Calculated properties

compound; symmetry; system; functional; remark; result; experiment
tetragonal TiCoCuNi; P4mm; -; r2SCAN+rVV10; doubtful; "DOS within ~0.2 eV of E_F 0.491 states/eV per atom; average v_F 2.572 10⁵ m/s; DOS spin polarization near E_F 10.60 %"; -
HfTaS2Te2; -; sheet; GGA-PBE; -; DOS within ~0.2 eV of E_F 0.504 states/eV per atom; -
trigonal Li3Au5; P3m1; -; rSCAN; -; DOS within ~0.2 eV of E_F 0.308 states/eV per atom; -
monoclinic Zn2SnGeN4; Pc; ε_[001] = -0.75%, uniaxial; HSE06@PBE; -; calculated minimum direct energy gap 1.869 eV; -
In5N2P2As; I-4m2; -; GGA-PBEsol; -; formation enthalpy 0.02 eV per atom; -
CrVO4-type PVO4; Cmcm; ε_[100] = -1.2%, uniaxial; PET-OMat-S (machine-learned potential); not the ground state; "elastic strain energy 1.082 meV/atom; uniaxial stress (+ tensile, − compressive) -2.551 GPa"; -
orthorhombic BaSrZr2O6; Amm2; -; revPBE; -; average electron effective mass 0.54 m_e; -
monoclinic Sc3Ga2AlN6; Cm; -; GGA-PBE; -; "cell length a 11.75 angstrom; cell length b 3.375 angstrom; unit cell dimension c 7.824 angstrom; ρ_calc 4.183 g/cm3; nearest-neighbor distance averaged over all atoms 1.987 angstrom; cell angle beta (conventional cell) 99.57 deg"; -
SnPtSSe3; -; sheet; GLLB-SC; -; hole effective mass (harmonic mean over directions) 0.470 m_e; -
rhombohedral Si2O3H2; R-3; -; r2SCAN+D3(BJ); -; hole effective mass (harmonic mean over directions) 5.691 m_e; -
tetragonal GeBiGaSe4; I-4m2; -; GGA-PBE; -; "cell length a 5.719 angstrom; unit cell dimension c 10.89 angstrom; ρ_calc 6.220 g/cm3; nearest-neighbor distance averaged over all atoms 2.740 angstrom"; -
hexagonal IrNiGe; P63/mmc; -; PET-OMat-S (machine-learned potential); -; formation enthalpy -0.13 eV per atom; -
wurtzite AlSb; P63mc; -; r²SCAN; -; average volume per atom 29.6 Å³/atom; AlSb (F-43m): volume = 28.86 Å³/atom (diffraction)
cubic SrCaSn2O6; Fm-3m; under 2.5 GPa; revTPSS; -; average electron effective mass 0.21 m_e; -
hexagonal K6ZnS4; P63mc; uniaxial ε_[11-20] = +1.5%, ε_⊥ = 0; GGA-PBEsol; -; calculated minimum direct energy gap 1.993 eV; -
trigonal LAO (LaAlO3); P3m1; -; GGA-PBEsol; -; calculated band gap 2.34 eV; LaAlO3 (perovskite): band gap = 5.6 eV (d-state bandgap)
tetragonal copper monosulfide (CuS); P42/mmc; ε_biax = +3% in the (001) plane, all other strains zero; GGA-PBEsol; doubtful; average in-plane stress (tensile positive) 4.393 GPa; -
trigonal magnesium orthosilicate (Mg2SiO4); P-3m1; uniaxial ε_[0001] = +2%, ε_⊥ = 0; MACE-MPA-0 (machine-learned potential); without LO-TO splitting; highest optical phonon frequency at Γ 885 cm⁻¹; unstrained Mg2SiO4 (Fd-3m): highest zone-centre phonon = 834 cm⁻¹ (Raman)
hexagonal Gd2O3; P-3m1; +0.8% uniaxial strain along [0001]; GGA-PBE; -; "cell length a 3.736 angstrom; unit cell dimension c 6.008 angstrom; ρ_calc 8.288 g/cm3; nearest-neighbor distance averaged over all atoms 2.325 angstrom; distance from gadolinium to the closest atom in its first coordination shell 2.250 angstrom; longest Gd–neighbour distance in the first coordination sphere 2.625 angstrom"; unstrained Gd2O3 (cubic bixbyite, Ia-3): density = 7.62 g/cm³
TiS2; P42/nmc; -; r²SCAN; -; calculated band gap 0.23 eV; TiS2 (C6 (CdI2 type), P-3m1): optical gap = 0.7 eV (298 K, near-stoichiometric, slightly Ti-rich)
karrooite (magnesium dititanate); Cmcm; ε_biax = +1% in the (100) plane; r²SCAN; -; "cell length a 3.708 angstrom; cell length b 9.825 angstrom; unit cell dimension c 10.10 angstrom; ρ_calc 3.609 g/cm3; nearest-neighbor distance averaged over all atoms 1.895 angstrom; distance from oxygen to the closest atom in its first coordination shell 1.816 angstrom"; "MgTi2O5 (Cmcm): a = 3.745, b = 9.728, c = 9.99 Å (diffraction, on the paper's own axes); unstrained MgTi2O5 (Cmcm): density = 3.66 g/cm³ (theoretical full density)"
rhombohedral Ni3SeO6; R3; -; SevenNet-0 (machine-learned potential); not the ground state; lowest zone-center optical phonon frequency (negative if imaginary) 147.9 cm⁻¹; -
rhombohedral Zr5C3Si2; R-3m; under 12 GPa; LDA; -; relative change in volume ΔV/V_0 -5.774 %; -
orthorhombic Fe3CoB4; Imm2; -; GGA-PBEsol; -; "DOS within ~0.2 eV of E_F 0.622 states/eV per atom; DOS spin polarization near E_F -52.54 %; highest spin magnetic moment among all atomic sites 1.483 μ_B"; -
orthorhombic CoCuAl; Imma; -; r²SCAN; -; "DOS within ~0.2 eV of E_F 0.416 states/eV per atom; DOS spin polarization near E_F 11.97 %; highest spin magnetic moment among all atomic sites 1.325 μ_B"; -
thallium indium disulfide-III; -; ε_biax = +2% in the (11-20) plane; GGA-PBEsol; -; "cell length a 3.869 angstrom; unit cell dimension c 14.93 angstrom; ρ_calc 6.696 g/cm3; nearest-neighbor distance averaged over all atoms 2.767 angstrom; distance from indium to the closest atom in its first coordination shell 2.631 angstrom; longest In–neighbour distance in the first coordination sphere 2.679 angstrom"; unstrained TlInS2 (P63/mmc): a = 3.83, c = 14.88 Å (X-ray diffraction)
orthorhombic AuAlSn2O6; Pmm2; under 5 GPa; GGA-PBEsol; -; average volume per atom 12.3 Å³/atom; -
face-centered cubic rhodium metal; -; -; GGA-PBEsol; -; B_0 297 GPa; bulk modulus = 275 GPa (fcc)
Ti2CoCu; P4/mmm; -2% uniaxial strain along [100]; r²SCAN; -; average volume per atom 13.4 Å³/atom; -
monoclinic Co3NiSiGe; Pm; ε_biax = +3% in the (010) plane; GGA-PBE; -; "longest Si–neighbour distance in the first coordination sphere 2.835 angstrom; ε_⊥ (normal to the (010) plane) -2.672 %"; -
rutile GeO2; P42/mnm; -; LDA; -; calculated band gap 1.49 eV; band gap = 4.68 eV (rutile)
trigonal Zr5S9Se; P3m1; -; MACE-MPA-0+D3(BJ) (machine-learned potential); -; "elastic modulus C44 6.71 GPa; VRH Poisson's ratio 0.279"; -